{"compound": "cubic SrTiO3", "space_group": "Pm-3m", "system": "neutral Sr vacancy, 40-atom cell, from the pure elements", "method": "MACE-MPA-0+D3(BJ) (machine-learned potential)", "E_form [eV]": 8.39}
{"compound": "ScIn2GaO6", "space_group": "R3", "method": "DFT (PBEsol)", "remark": "doubtful", "directionally averaged hole effective mass (harmonic mean) [mₑ]": 1.585}
{"compound": "In₄Se₃S", "space_group": "Cm", "system": "ultrathin sheet, 1 layer", "method": "PBEsol+D3", "remark": "doubtful", "ionization potential (IP) [eV]": 6.03}
{"compound": "α-titanium trichloride", "space_group": "R-3", "method": "DFT-LDA", "density of electronic states g(E) within roughly 0.4 eV on either side of the Fermi level [states/eV per atom]": 0.634, "spin polarization around the Fermi energy [%]": 84.37, "highest spin moment of any atom [μB]": 1.018}
{"compound": "InGaAlSb₃", "space_group": "P1", "system": "magnesium atom occupying an indium lattice site (site 1 of 2), 1 in 4", "method": "DFT (r2SCAN)", "calculated largest energy gap near the Fermi level [eV]": 0.474, "calculated highest occupied to lowest unoccupied eigenvalue gap [eV]": 0.000}
{"compound": "HfZr₂N₃", "space_group": "I4/mmm", "method": "WC", "calculated bandgap energy [eV]": 0.00}
{"compound": "Mg₅Cd₂Se₇", "space_group": "Immm", "method": "PET-OMat-S (machine-learned potential)", "elastic Debye temperature θD [K]": 324.2}
{"compound": "InGa₄P₅", "space_group": "Cm", "system": "neutral gallium vacancy defect (site 3 of 4), 30-atom cell", "method": "DFT (PBEsol)", "remark": "doubtful", "total spin magnetic moment of the cell [μB]": 1.001}
{"compound": "Hf₄Sc₂FeSb₂", "space_group": "Amm2", "method": "SCAN", "formation energy from the elements [eV/atom]": -0.43}
{"compound": "diamond cubic Si", "space_group": "Fd-3m", "observed": "volume 20.02 Å³/atom (diffraction)", "method": "DFT (PBEsol)", "volume [Å^3/atom]": 20.0}
{"compound": "orthorhombic magnesium silicon nitride", "space_group": "Pna2₁", "system": "(100) face, 5.3 Å film", "method": "SevenNet-l3i5 (machine-learned potential)", "surface formation energy [J/m²]": 1.78}
{"compound": "B1 indium nitride", "system": "(110) face, 16.5 Å film", "method": "DFT (PBEsol)", "mean nearest-neighbor separation [Å]": 2.275, "film thickness t from the outermost nuclear positions [Å]": 14.72, "separation of the closest pair of atoms [Å]": 2.192}
{"compound": "Sn₂S₃Se", "space_group": "P2₁/m", "method": "HSE06@PBE", "calculated minimum direct band gap [eV]": 1.661}
{"compound": "NiFe", "space_group": "P4/mmm", "system": "(110) face, 5.1 Å film", "method": "DFT (PBEsol)", "surface formation energy [J/m²]": 2.68}
{"compound": "InGaNAs", "space_group": "R3m", "system": "neutral nitrogen vacancy defect, 28-atom cell, from the pure elements", "method": "DFT (PBE)", "E_form [eV]": 0.94}
{"compound": "Cs₃BiSbBr₉", "space_group": "P3m1", "system": "neutral cesium self-interstitial, 28-atom cell", "method": "DFT (PBE)", "remark": "doubtful: the moment doesn't fit the electron count, so bands are partly filled on this k-mesh", "calculated largest energy gap near the Fermi level [eV]": 2.208, "calculated highest occupied to lowest unoccupied eigenvalue gap [eV]": 0.000}
{"compound": "NaLi₆Sc", "space_group": "R-3m", "method": "DFT (PBEsol)", "density of electronic states g(E) within roughly 0.2 eV on either side of the Fermi level [states/eV per atom]": 0.825}
{"compound": "K₂Au₃", "space_group": "Immm", "system": "(100) face, 4.8 Å film", "method": "optB86b-vdW", "remark": "doubtful: it includes the strain energy of another functional's geometry", "surface formation energy [J/m²]": 0.52}
{"compound": "V₂NbN₃", "space_group": "P-6m2", "system": "neutral nitrogen vacancy defect (next to 3 Nb and 3 V), 24-atom cell", "method": "DFT (PBE)", "mean radial displacement of the defect's first coordination shell (positive outward) [Å]": 0.023, "largest displacement magnitude among host-lattice atoms [Å]": 0.062}
{"compound": "EuSn₃", "space_group": "P4/mmm", "system": "neutral tin vacancy defect (site 2 of 2), 32-atom cell", "method": "DFT (PBEsol)", "mean radial displacement of the defect's first coordination shell (positive outward) [Å]": -0.033, "largest displacement magnitude among host-lattice atoms [Å]": 0.067}
{"compound": "W₃S₄Se₂", "system": "ultrathin sheet", "method": "DFT (PBEsol)", "remark": "doubtful", "ionization potential (IP) [eV]": 5.77}
{"compound": "Ge₂Si₅", "space_group": "Cm", "system": "neutral silicon vacancy defect (site 6 of 10), 42-atom cell", "method": "GFN1-xTB (tight binding)", "calculated highest occupied to lowest unoccupied eigenvalue gap [eV]": 0.000}
{"compound": "In₄TeSeS₂", "system": "neutral indium vacancy defect (next to 1 In, 1 S and 2 Te) in a sheet, 32-atom cell", "method": "DFT (PBE)", "z_max − z_min of the atomic positions [Å]": 5.689, "mean radial displacement of the defect's first coordination shell (positive outward) [Å]": -0.492, "largest displacement magnitude among host-lattice atoms [Å]": 1.385}
{"compound": "CoPdNi", "space_group": "P3m1", "system": "(11-20) surface, 5.3 Å film", "method": "DFT (PBE)", "mean nearest-neighbor separation [Å]": 2.419, "film thickness t from the outermost nuclear positions [Å]": 4.201, "separation of the closest pair of atoms [Å]": 2.343}